Simulation summary

- CrP (I41md), fixed VP cell: HSE06 largest spin moment on one atom 1.917 μB
- IrPt4Ag3 (P3m1), +1% equibiaxial strain in (0001): PBEsol (remark: doubtful) largest spin moment on one atom 0.146 μB
- V2MoSe6 (P-6m2), uniaxially strained by +2% along [11-20]: HSE06 largest spin moment on one atom 1.291 μB
- NiO (R-3m), +1.5% uniaxial strain along [1-100], other dimensions held: PBEsol+SOC largest spin moment on one atom 1.271 μB, largest orbital moment on one atom, in size 0.125 μB [experimental value: unstrained NiO (NaCl type, rhombohedrally distorted, R-3m): ordered moment = 1.8 μB (for Ni)]
- BaRhSO6 (P312), +0.75% shear strain between [0001] and [11-20]: HSE06 largest spin moment on one atom 0.643 μB
- Tm2O2S (P-3m1): r2SCAN largest spin moment on one atom 1.893 μB
- YLuTi2O6 (P-3m1): HSE06 (remark: doubtful: a missing or small moment may come from starting with too little spin, or none) largest spin moment on one atom 0.001 μB
- HfCrRuAl (F-43m), +2.4% equibiaxial strain in (111): WC largest spin moment on one atom 2.808 μB
- PuNi5 (P6/mmm): PBEsol largest spin moment on one atom 4.459 μB
- Na3CrF6 (P-31c): PBE0 largest spin moment on one atom 2.855 μB
- AgCrTeF2 (P4/mmm), ferromagnetic alignment: HSE06 largest spin moment on one atom 3.349 μB
- MnRhCl6 (C2), 120-degree spiral spin configuration: rev-vdW-DF2 largest spin moment on one atom 3.647 μB, energy relative to the parallel start 0.185 meV per Mn atom
- Mg4MnSe4Te (I-4): PBEsol+U largest spin moment on one atom 4.549 μB
- double perovskite LiLa2RuO6: TASK largest spin moment on one atom 2.089 μB [experimental value: ordered moment = 2.2 μB (powder, for Ru, neutron diffraction)]
- CaMg2MnSe4 (Fmmm): PBEsol (remark: doubtful: it relaxed to a cell whose proportions differ from the given one's by over 8%) largest spin moment on one atom 4.194 μB
- C6H6Cl6FeO9Ru2 (P-1): optB88-vdW largest spin moment on one atom 3.526 μB
- Sc2MnVO6 (R3): PBEsol largest spin moment on one atom 3.727 μB
- Co2PdSiO4 (Fmm2), +1.5% biaxial strain in the (001) plane: LDA+U largest spin moment on one atom 2.602 μB
- FeOI (P2/c): LDA+U largest spin moment on one atom 3.901 μB
- A15 V3Ga: WC (remark: doubtful) largest spin moment on one atom 0.006 μB
- CdMn2GeO6 (R3): r2SCAN largest spin moment on one atom 4.445 μB
- PbMoF6 (P312), uniaxially strained by +1.5% along [0001]: sX-LDA largest spin moment on one atom 1.806 μB
- MnO (Cm), at 8 GPa: SCAN largest spin moment on one atom 4.280 μB [experimental value: MnO (Fm-3m) at ambient pressure: ordered moment = 5 μB (for Mn, neutron diffraction)]
- FeGaI6 (Cm): r2SCAN largest spin moment on one atom 3.643 μB